## WO(PO4) in Pna21
r2SCAN+U results
E_f: -2.32 eV per atom

## tetragonal dysprosium manganese silicide DyMn2Si2 in I4/mmm
r²SCAN results
E_f: -0.64 eV per atom

## LaYO2(O2) in Cm
HSE results
E_f: -3.00 eV per atom

## tetragonal zinc tin sulfide Zn2SnS4 in I-42m
r²SCAN results
E_f: -0.73 eV per atom

## tetragonal Ge3 S1 Th4 in I4/mmm
r2SCAN+rVV10 results
E_f: -1.24 eV per atom

## SrMn2F6 in P-31m
r2SCAN+U results
E_f: -3.35 eV per atom

## orthorhombic Ge1 O4 Zn2 in Imma
r2SCAN+U results
E_f: -1.81 eV per atom

## trigonal Al1 Ge1 P1 in P3m1
r²SCAN results
E_f: -0.43 eV per atom

## tetragonal titanium silicide Ti2Si in I4/mmm
GGA-PBEsol results
E_f: -0.41 eV per atom

## orthorhombic rubidium platinum arsenide Rb2PtAs2 in Cmcm
r2SCAN+rVV10 results
E_f: -0.60 eV per atom

## 3R-MoS2
r2SCAN+rVV10 results
E_f: -0.99 eV per atom
measured: MoS2 (P63/mmc): formation enthalpy = -276 kJ/mol

## Zr3TaC4 in Pm-3m
r²SCAN results
E_f: -0.93 eV per atom

## tetragonal YPt2Zn4 intermetallic in I4/mmm
r²SCAN results
E_f: -0.60 eV per atom

## orthorhombic rubidium molybdenum oxide Rb2MoO4 in Pnma
r2SCAN+U results
E_f: -2.18 eV per atom
measured: Rb2MoO4 (C2/m): formation enthalpy = -1493.7 kJ/mol

## orthorhombic titanium iridium germanide TiIrGe in Pnma
r²SCAN results
E_f: -0.78 eV per atom

## cubic YMgCu4 intermetallic in F-43m
r²SCAN results
E_f: -0.23 eV per atom